First-principles data

formula; symmetry; case; method; remark; result; lab value
trigonal AgCu3In2 intermetallic; No. 156; -; PET-OMat-S (machine-learned potential); -; volume 17.4 Å³/atom; -
orthorhombic Al4P2AsSb; No. 38; -; DFT-LDA; -; mean electron mass 0.29 m_e; -
Zr6AuP2; P-62m; -; PET-OMat-S (machine-learned potential); -; volume 19.7 Å³/atom; -
orthorhombic magnesium mercury sulfide (Mg3HgS4); No. 65; -; PBEsol+D3(BJ); -; "shear modulus (Hill average) 44.85 GPa; Young's modulus (Hill average) 114.7 GPa; Poisson's ratio (Hill average) 0.278; longitudinal speed of sound in a polycrystal 5.598 km/s; transverse speed of sound in a polycrystal 3.103 km/s"; -
tetragonal Ni4BC; No. 123; -; vdW-DF-cx; -; energy of formation -0.02 eV/atom; -
trigonal Zn5MgS3Se3; No. 156; -; r²SCAN+D3(BJ)-ATM; -; mean electron mass 0.18 m_e; -
cubic TiIrZnCu intermetallic; No. 216; -; DFT (r2SCAN); -; volume 13.9 Å³/atom; -
orthorhombic NaRbH2I4; No. 23; -; DFT (r2SCAN); without LO-TO splitting; top optical phonon 789 cm-1; -
Ba3Mg3AsP2H3; R3; -; DFT (PBEsol); -; volume 20.6 Å³/atom; -
cristobalite-type germanium dioxide; No. 92; -; DFT (r2SCAN); without LO-TO splitting; top optical phonon 948 cm-1; GeO2 (rutile-type, P42/mnm): highest zone-centre phonon = 873 cm⁻¹ (300 K, micro-Raman spectroscopy)
monoclinic Zn3Cd3Se2Te4; No. 8; -; DFT (r2SCAN); -; energy of formation -0.60 eV/atom; -
monoclinic Au2CsCl2I; No. 11; -; DFT (r2SCAN); -; energy of formation -0.84 eV/atom; -
HP-Bi2O3; P31c; -; DFT (r2SCAN); -; calculated band gap 2.11 eV; Bi2O3 (monoclinic alpha (JCPDS 71-2274), P21/c): band gap = 2.79 eV (powder, UV-vis diffuse reflectance)
B19 AuTi; No. 51; +1.5% biaxial strain parallel to (001), zero out-of-plane strain; PBEsol+DMFT; -; "largest lasting moment of a d shell in the paramagnet 0.621 μB; largest instantaneous moment of a d shell 1.756 μB; mass enhancement of the quasiparticles 1.652"; -
Mg2CdS3; Cc; on the lattice of Mg2ZnS3; hybrid DFT (HSE06); -; calculated band gap 3.94 eV; -
tetragonal tantalum phosphide; No. 109; -; DFT (r2SCAN); without LO-TO splitting; top optical phonon 411 cm-1; highest zone-centre phonon = 410.9 cm⁻¹ (non-centrosymmetric body-centred tetragonal (NbAs type), single crystal, 300 K, polarized micro-Raman)